Calculated properties

In the lab, SiS2 (Ibam) shows a volume of 24.65 Å³/atom (diffraction).
Task: estimate the PBEsol+D3 result for orthorhombic silicon disulfide.
Answer: atomic volume 22.2 Å³/atom

Task: estimate the r²SCAN result for orthorhombic MgZn2Se3 (Imm2, orthorhombic).
Answer: electron effective mass m* 0.16 m0

Q: What does PBE give for Ba2ZrTiO6 (Amm2) (-1.5% biaxial strain in the (001) plane)?
A: The calculated smallest valence-to-conduction band gap at the same k-point is 3.093 eV.

As measured, MoS2 (P63/mmc) at ambient pressure has a highest zone-centre phonon of 470 cm⁻¹ (300 K, infrared reflectivity).
Task: estimate the PBE+D3(BJ) result for 3R-molybdenum disulfide (R3m, rhombohedral) (at 1.5 GPa) (remark: without LO-TO splitting).
Answer: maximum zone-center phonon frequency (no LO-TO splitting) 466 cm^-1

Q: What does r²SCAN give for rhombohedral ordered Cd0.6Zn0.4Se (R3m, rhombohedral) (+1.5% biaxial strain in the (11-20) plane)?
A: The hole effective mass (harmonic mean over directions) is 0.284 m0, the strain energy per atom is 3.158 meV atom⁻¹ and the avg. in-plane stress (+ = tension) is 1.403 GPa.

Q: What does PBEsol give for tetragonal Ru3Pt2Ni3 (P4mm, tetragonal) (on the lattice of Fe3Pt2Ni3)?
A: The average DOS within approximately ±0.2 eV of the Fermi level is 1.177 states/eV per atom.

Task: estimate the PBE result for AuAgHg2 (Pmm2) (-1.5% biaxial strain in the (001) plane).
Answer: calculated band gap 0.00 eV

Task: estimate the WC result for a sheet of GeTe (germanium telluride) (+1% biaxial strain in its plane).
Answer: strain energy per atom 1.515 meV atom⁻¹ and mean normal membrane stress (tension positive) 0.597 N/m

Task: estimate the PET-OMat-S (machine-learned potential) result for tetragonal Cu6Cr2O8BrCl (P4mm, tetragonal).
Answer: polycrystalline shear modulus in the Voigt-Reuss-Hill approximation 22.55 GPa, Hill-averaged Young's modulus 63.74 GPa, C11 153.8 GPa, C12 108.2 GPa, C13 103.3 GPa and C33 164.7 GPa

Experiment gives LaScO3 (Pnma) a volume of 13.31 Å³/atom (diffraction).
Q: What does WC give for trigonal LaScO3 (lanthanum scandate) (P3m1, trigonal)?
A: The atomic volume is 13.6 Å³/atom.

Task: estimate the LDA result for hexagonal ordered Si0.5Sn0.5 (P-6m2, hexagonal).
Answer: bulk modulus 66 GPa

In the lab, LaAs (Fm-3m) shows a volume of 28.72 Å³/atom (diffraction).
Q: What does PBE give for cubic LaAs (lanthanum arsenide) (F-43m, cubic)?
A: The atomic volume is 39.4 Å³/atom.

Task: estimate the SCAN result for orthorhombic Pb3HfTi2O9 (Pmm2, orthorhombic) (remark: doubtful).
Answer: electron effective mass m* 1.22 m0

In experiments on AuSn4 (Ccce), a = 6.516 Å (298 K, Bond X-ray diffractometry, on the paper's own axes). In experiments on unstrained AuSn4 (η, PtSn4 type, Aea2), the density is 9.2 g/cm³.
Task: estimate the PBE result for η-AuSn4 (Ccce, orthorhombic) (-2.4% biaxial strain in the (100) plane).
Answer: a-axis lattice constant 6.846 Å, unit-cell edge length b 11.70 Å, c 6.407 Å, mass density 8.697 g cm⁻³, mean nearest-neighbor separation 2.876 Å and shortest Sn–neighbor distance in the first coordination shell 2.876 Å

Q: What does PBEsol give for HfZr2SiO8 (C222) (remark: doubtful)?
A: The hole effective mass (harmonic mean over directions) is 3.283 m0.

Task: estimate the PBE result for monoclinic LiInPCl (P2/m, monoclinic) (at 3 GPa) (remark: doubtful).
Answer: average DOS within approximately ±0.4 eV of the Fermi level 0.191 states/eV per atom

Q: What does r²SCAN give for trigonal Al2BAs3 (P3m1, trigonal)?
A: The electron effective mass m* is 0.12 m0.

Task: estimate the PET-MAD-S 1.6 (machine-learned potential) result for rhombohedral PbCdSe2 (R-3m, rhombohedral).
Answer: bulk modulus 57 GPa

Task: estimate the PBEsol result for orthorhombic Ga3SbAs2 (Imm2, orthorhombic).
Answer: mass density 5.428 g cm⁻³, mean nearest-neighbor separation 2.480 Å, a-axis lattice constant 4.109 Å, unit-cell edge length b 12.32 Å, c 5.809 Å and mean Sb-site bond distance (CN = 4) 2.619 Å

Task: estimate the r²SCAN result for Al3InAs4 (P-43m) (+1% uniaxial strain along [110]).
Answer: atomic volume 24.2 Å³/atom

Q: What does PBE give for monoclinic HfTa3C4 (C2/m, monoclinic) (+2% biaxial strain in the (100) plane)?
A: The average DOS within approximately ±0.2 eV of the Fermi level is 0.305 states/eV per atom.

Q: What does LDA give for famatinite Cu3SbS4 (I-42m) (+2% biaxial strain in the (001) plane, other dimensions held)?
A: The average DOS within approximately ±0.2 eV of the Fermi level is 0.251 states/eV per atom.

Experiment gives unstrained InGaO3 (β-Ga2O3 type, C2/m) a band gap of 3.3 eV (approximate).
Q: What does HSE06@PBE give for rhombohedral InGaO3 (R3c, rhombohedral) (+1.5% uniaxial strain along [0001])?
A: The calculated band gap is 3.27 eV.

Q: What does HSE03 give for Mn2TeSe (P3m1) (spins ferromagnetic)?
A: The magnetic moment per atom is 2.50 μB/atom.

Task: estimate the LDA result for cubic CdZnGa4O8 (F-43m, cubic).
Answer: electron effective mass m* 0.23 m0

Task: estimate the PET-OMat-S (machine-learned potential) result for orthorhombic Na2TiMoO6 (Pmm2, orthorhombic).
Answer: atomic volume 12.2 Å³/atom

Task: estimate the LDA result for rock-salt cadmium telluride (-0.5% biaxial strain in the (001) plane) (remark: doubtful: it includes the strain energy of another functional's geometry).
Answer: strain energy per atom -1.376 meV atom⁻¹

Task: estimate the PBE result for trigonal Ta2Nb2CN3 (P3m1, trigonal).
Answer: average DOS within approximately ±0.2 eV of the Fermi level 0.264 states/eV per atom

Task: estimate the r²SCAN result for TaWSe2Te2 (P-6m2).
Answer: average DOS within approximately ±0.2 eV of the Fermi level 0.817 states/eV per atom

Q: What does r²SCAN give for tetragonal FeGa3 (iron trigallide) (P42/mnm, tetragonal) (+2.4% biaxial strain in the (001) plane, other dimensions held)?
A: The calculated smallest valence-to-conduction band gap at the same k-point is 0.904 eV.

Q: What does PBE give for cubic BiTiO3 (Pm-3m, cubic) (at 2 GPa)?
A: The average DOS within approximately ±0.2 eV of the Fermi level is 0.475 states/eV per atom.

Experimentally, InTe (Fm-3m) has a volume of 29.22 Å³/atom (diffraction).
Q: What does r²SCAN+D4 give for hexagonal InTe (indium monotelluride) (P-6m2, hexagonal)?
A: The atomic volume is 36.3 Å³/atom.